DFT-HSE06 gives VCo2Zn (P4/mmm) (+1.5% [110]/[001] shear strain) a theoretical E_g of 0.00 eV.
DFT-HSE06 gives ordered Mg0.25Zn0.75Se0.75Te0.25 (P3m1) (under biaxial strain of -0.5% in the (11-20) plane) (remark: without LO-TO splitting) a maximum zone-center phonon frequency (no LO-TO splitting) of 306 cm^-1.
PET-OMat-S (machine-learned potential) predicts that ordered Sc2Zr0.5Ti0.5In3 (I4/mmm) has a ΔE_f of -0.37 eV atom⁻¹.
LAK predicts that CdZn2SeTe2 (P2) (remark: doubtful: it includes the strain energy of another functional's geometry) has a ΔE_f of -0.50 eV atom⁻¹.
DFT-r2SCAN gives Rb2NaCdF6 (Fm-3m) an atomic volume of 16.5 Å^3/atom.
PET-MAD-S 1.6 (machine-learned potential) predicts that wurtzite CdSe has an atomic volume of 28.8 Å^3/atom. In experiments on it, the volume is 28.05 Å³/atom (diffraction).
GFN1-xTB (tight binding) predicts that ordered Sn0.1Ge0.3Si0.6 (R3m) has an elastic stiffness coefficient c44 of 30.90 GPa, a polycrystalline Poisson's ratio ν (Hill average) of 0.319, a Vickers hardness (empirical model) of 4.623 GPa, a longitudinal sound speed in the polycrystalline material of 5.682 km s⁻¹, a v_t (polycrystal) of 2.932 km s⁻¹ and a Debye characteristic temperature from elastic data of 341.0 K.
HSE06+D3(BJ) gives TiPtS3Te (P3m1) a bulk modulus of 50 GPa.
HSE06+BSE gives K2HgSiSe4 (I-42m) a lowest direct exciton binding energy of 0.517 eV and a spectral position of the lowest-energy bright exciton of 2.306 eV.
DFT-PBEsol gives La2CCl (R-3m) a theoretical E_g of 0.00 eV.
DFT (LDA) predicts that B2NP (Pmn21) (at 12 GPa) has a theoretical E_g of 0.17 eV.
DFT-r2SCAN gives TaMo2 (Cmmm) an electron-phonon resistivity at 300 K of 4.5 μΩ cm.